First-principles data

- BaSr2Ti3O9 (P4/mmm, No. 123), N_O (site 4 of 4), 11.1% N: HSE06 net spin moment of the cell 1 μB, largest spin moment on one atom 0.646 μB
- CoPt, (001) surface slab, about 7 Å thick, with Ni for the outermost Pt: optPBE-vdW work function 4.92 eV
- NbVCo2 (P4/mmm, No. 123): GGA-PBEsol (remark: doubtful) net magnetic moment 0.18 μB/atom
- Ba2OFAt (C2/m, No. 12), La_Ba (5-fold site), 1 in 12: r2SCAN+rVV10 (remark: doubtful: the k-mesh, or the interpolation on it, may be too coarse) net spin moment of the cell 0.926 μB
- SrPd2Al (R-3m, No. 166): GGA-PBEsol elastic constant C13 36.63 GPa, elastic constant C33 77.33 GPa, elastic constant C44 20.35 GPa, Poisson's ratio (Hill average) 0.308, longitudinal speed of sound in a polycrystal 3.956 km/s, transverse speed of sound in a polycrystal 2.082 km/s
- (1 0 0)-oriented Sr2Ga3 surface (Fdd2, No. 43), 7.8 Å film: SG4 (remark: doubtful: it includes the strain energy of another functional's geometry) surface energy 0.75 J/m2
- La2ScIr4Ga3 (C222, No. 21), Sr_La, 1 in 6: r²SCAN density of states within about 0.4 eV of the Fermi level 0.503 states/eV per atom
- Hf2TiGa2 (P4/mbm, No. 127): HSE06 (remark: doubtful: it includes the strain energy of another functional's geometry) formation energy -0.53 eV/atom
- U2Co2In (P4/mbm, No. 127), Y_U, 1 in 12: GGA-PBEsol density of states within about 0.4 eV of the Fermi level 1.683 states/eV per atom
- (10-11)-oriented FeCo2Ni2 surface (R-3m, No. 166), 4.2 Å film: MEAM (force field) surface energy 2.08 J/m2
- (1 0 0)-oriented CoNiCu surface (P4/nmm, No. 129), 4.9 Å film: LDA (remark: doubtful: it includes the strain energy of another functional's geometry) surface energy 3.17 J/m2
- Ba4Au3Al (Pmm2, No. 25), neutral Al_Au (site 2 of 3), 32-atom cell, from the pure elements: r²SCAN formation energy 1.34 eV
- SnTeS (P42mc): rVV10 bulk modulus 28 GPa
- (1 0 0)-oriented GaAl2BN4 surface (I-4, No. 82), 10.6 Å film: WC (remark: doubtful: a missing or small moment may come from starting with too little spin, or none) electron affinity 5.82 eV
- PdIn2 (Fddd, No. 70): r²SCAN volume 20.5 Å³/atom
- La4GeTe3 (Cmmm, No. 65), Se_Te (site 2 of 2), 1 in 12: r²SCAN lattice constant a 9.146 Å, lattice constant b 12.87 Å, lattice constant c 4.523 Å, mean distance from the doped site to its 6 nearest neighbours 3.117 Å, change in volume per atom -1.121 %
- MgZn2Te3 (Cmc21, No. 36), neutral Zn_Mg, 24-atom cell, from the pure elements: r2SCAN+D3(BJ)-ATM formation energy 1.00 eV
- Nb12Al13Co (P1, No. 1), middle pair: GGA-PBEsol density of states within about 0.4 eV of the Fermi level 0.575 states/eV per atom
- HfCrS2Te2 (P2/m, No. 10): HSE06 theoretical band gap 0.00 eV
- TiAg, (101) surface slab, about 14 Å thick: BLYP density of states within about 0.2 eV of the Fermi level 0.775 states/eV per atom
- Sr2Ag4BiSb3 (P-4m2, No. 115), Pb_Sb (4-fold site), 1 in 12: GGA-PBEsol density of states within about 0.4 eV of the Fermi level 0.252 states/eV per atom
- Ag2HgGeTe2S2 (C2, No. 5): PET-OMAD-S (machine-learned potential) highest zone-centre vibration of the computed cell 327.1 cm⁻¹, energy of mixing from Ag2HgGeTe4 and Ag2HgGeS4 in the I-4 structure 21.99 meV/atom
- ScRhCuSi2 (I-4m2, No. 119): r2SCAN+rVV10 density of states within about 0.4 eV of the Fermi level 0.537 states/eV per atom
- (0 1 0)-oriented Mn5Ga6 surface (Immm, No. 71), 9.2 Å film: HSE06 work function 4.08 eV
- ZrPd5As (P4/mmm), neutral As vacancy, 28-atom cell: GGA-PBEsol density of states within about 0.4 eV of the Fermi level 0.244 states/eV per atom
- YCuOSe (P4/nmm, No. 129), Ni_Cu, 1 in 8: HSE06 (remark: doubtful) theoretical widest gap near the Fermi level 2.191 eV; vs experimental value: undoped YCuOSe (tetragonal layered LaCuOS-type, P4/nmm): band gap 2.58 eV (powder, diffuse reflectance)
- Sc8Sn3GeSe4 (R-3m, No. 166): PET-OMAD-S (machine-learned potential) shear modulus (Hill average) 31.38 GPa, Young's modulus (Hill average) 82.25 GPa, elastic constant C11 100.5 GPa, elastic constant C12 41.27 GPa, elastic constant C13 67.70 GPa, elastic constant C33 111.6 GPa
- RbKCd2As2 (P-3m1), (11-20) surface, 6.8 Å film: GGA-PBEsol ionization energy 3.87 eV
- (1 0 0)-oriented α-vanadia surface (Pmmn, No. 59), 5.3 Å film: vdW-DF3-opt2 (remark: doubtful: it includes the strain energy of another functional's geometry) surface energy 0.41 J/m2
- Sn2NiF6 (P-3): PBEsol+SOC net magnetic moment 0.22 μB/atom
- Mg2PdZn5 (I4/mmm): HSE06 density of states within about 0.4 eV of the Fermi level 0.268 states/eV per atom
- CdAl4Sb2As2Se (Pm, No. 6): r²SCAN (remark: doubtful: it includes the strain energy of another functional's geometry) energy of mixing from CdAl4As4Se and CdAl4Sb4Se in the R3m structure 24.91 meV/atom